First-principles data

DFT (PBEsol) run on Sc2PBr [P4/mmm], P = 4 GPa finished: cell parameter a = 4.642 Å, c = 3.212 Å, theoretical density = 4.818 g/cm^3, average nearest-neighbor distance = 2.822 Å, shortest Sc–neighbor distance in the first coordination shell = 2.822 Å, longest center-to-vertex distance in the Sc coordination polyhedron = 2.822 Å
PBE+D3(BJ) run on TaSn2Se6 [P-3m1] finished: ΔH_f = -0.46 eV/atom
MACE-MPA-0 (machine-learned potential) run on TaWN2 [P4/mmm] finished: volume per atom = 10.7 Å^3/atom
DFT (r2SCAN) run on Hf4Sn2SiGeO16 [P-4m2], +1.6% uniaxial strain along [110] finished: cell parameter a = 6.706 Å, c = 6.450 Å, theoretical density = 7.492 g/cm^3, average nearest-neighbor distance = 1.859 Å, shortest Ge–neighbor distance in the first coordination shell = 1.757 Å, longest center-to-vertex distance in the Ge coordination polyhedron = 1.757 Å
GFN1-xTB (tight binding) run on GeSi2N4 [R3m], -1.5% uniaxial strain parallel to [0001] finished: volume per atom = 9.4 Å^3/atom
PET-OMat-S+D3(BJ) (machine-learned potential) run on 4H-SiC [P63mc], -1.6% biaxial strain in the (0001) plane finished: total energy per atom referenced to zero strain = 10.28 meV/atom, ⟨σ_∥⟩ (tension positive) = -10.28 GPa
DFT (PBEsol) run on ScInGa2O6 [Cm] finished: cell parameter a = 12.13 Å, length of lattice vector b = 3.136 Å, c = 6.360 Å, theoretical density = 5.643 g/cm^3, average nearest-neighbor distance = 1.940 Å, β (conventional cell) = 105.9 °
DFT (PBE) run on α-MoSi2 [I4/mmm], -1.2% uniaxial strain along [001] (remark: without LO-TO splitting) finished: maximum zone-center phonon frequency (no LO-TO splitting) = 440 cm^-1; vs experiment: unstrained MoSi2 (I4/mmm): highest zone-centre phonon 440 cm⁻¹ (Raman scattering)
MACE-MPA-0 (machine-learned potential) run on Ba2SrIrO6 [Fm-3m] (remark: not the ground state) finished: ΔH_f = -2.19 eV/atom
PBE+SOC run on WTe2, sheet, +1.5% biaxial strain in its plane finished: ionization potential (IP) = 4.46 eV
WC run on BiScO3 (bismuth scandium oxide) [Pmm2] finished: calculated minimum direct energy gap = 1.133 eV
DFT (LDA) run on PbIrPAs [P3m1] finished: D(E) averaged from about 0.2 eV below to about 0.2 eV above E_F = 0.414 states/eV per atom, Fermi velocity averaged over the Fermi surface = 6.567 10⁵ m/s
PBE+D3(BJ) run on NiO2 (nickel(IV) oxide) [Cmcm] finished: D(E) averaged from about 0.2 eV below to about 0.2 eV above E_F = 0.593 states/eV per atom
DFT (PBEsol) run on CoPd3SiGe3 [Pm] finished: average distance from the Pd site to its 10 nearest neighbors = 2.680 Å
DFT (PBEsol) run on MnFe3Ni3Co [Pmm2], at 9 GPa finished: volume per atom = 10.5 Å^3/atom
DFT (PBEsol) run on InScN2 [P3m1], using the InAlN2 cell parameters finished: c33 = 286.8 GPa, c44 = 17.84 GPa
WC run on TaNbCr4 [F-43m] finished: D(E) averaged from about 0.2 eV below to about 0.2 eV above E_F = 1.088 states/eV per atom
SevenNet-l3i5 (machine-learned potential) run on Fe2O3 (iron sesquioxide) [R-3c] (remark: not the ground state) finished: volume per atom = 10.6 Å^3/atom; vs experiment: Fe2O3 (C2/c): volume 10.07 Å³/atom (293 K, diffraction)
PET-OMat-S (machine-learned potential) run on Gd2Au2GaP [P-6m2], P = 4 GPa finished: volume per atom = 20.6 Å^3/atom
DFT (PBE) run on Nb9Ni4Ga [I4/mcm] finished: cell parameter a = 13.26 Å, c = 5.054 Å
SCAN run on CuAu-ordered Ga2AsSb [P-4m2] finished: volume per atom = 25.5 Å^3/atom
DFT (r2SCAN) run on InGaSSe, sheet (remark: doubtful) finished: ionization potential (IP) = 5.97 eV
PBE+D4 run on Si2N2O [Cmc21] finished: volume per atom = 11.8 Å^3/atom; vs experiment: volume 11.82 Å³/atom (diffraction)
DFT (LDA) run on CrMn5GaGe [Amm2], +5.4% shear strain between [001] and [010] (remark: doubtful) finished: D(E) averaged from about 0.2 eV below to about 0.2 eV above E_F = 1.264 states/eV per atom, spin polarization around the Fermi energy = 32.45 %, highest spin moment of any atom = 1.248 Bohr magnetons
PET-OMat-S (machine-learned potential) run on Co3Ag3Sb2 [P4mm] finished: polycrystalline shear modulus in the Voigt-Reuss-Hill approximation = 23.06 GPa, E_VRH = 62.67 GPa, c11 = 109.9 GPa, c12 = 66.27 GPa, c13 = 56.54 GPa, c33 = 92.69 GPa
DFT (LDA) run on CaCr4S8 [R-3m], spin-polarized, FM finished: ΔH_f = -1.00 eV/atom
SevenNet-l3i5 (machine-learned potential) run on IrSn2 [Fm-3m], at 1 GPa (remark: without LO-TO splitting) finished: maximum zone-center phonon frequency (no LO-TO splitting) = 96 cm^-1
PET-OMAD-S (machine-learned potential) run on CuSe [P63mc] (remark: without LO-TO splitting) finished: maximum zone-center phonon frequency (no LO-TO splitting) = 226 cm^-1; vs experiment: CuSe (hexagonal CuSe, P63/mmc): highest zone-centre phonon 262 cm⁻¹ (powder, micro-Raman spectroscopy)
DFT (PBE) run on CdCuAl4O8 [F-43m], under biaxial strain of +2% in the (001) plane, other dimensions fixed (remark: doubtful) finished: D(E) averaged from about 0.4 eV below to about 0.4 eV above E_F = 0.246 states/eV per atom, spin polarization around the Fermi energy = -75.73 %
PET-OMat-S (machine-learned potential) run on GePb2 [P-3m1] finished: B_0 = 31 GPa
LDA+SOC run on Si2GeSn [P3m1], P = 4 GPa finished: volume per atom = 22.3 Å^3/atom
DFT (PBE) run on P (elemental phosphorus), sheet, strained +1.6% along both in-plane axes finished: average nearest-neighbor distance = 2.237 Å, vertical distance between the top and bottom atoms = 2.088 Å, shortest P–neighbor distance in the first coordination shell = 2.237 Å, longest center-to-vertex distance in the P coordination polyhedron = 2.260 Å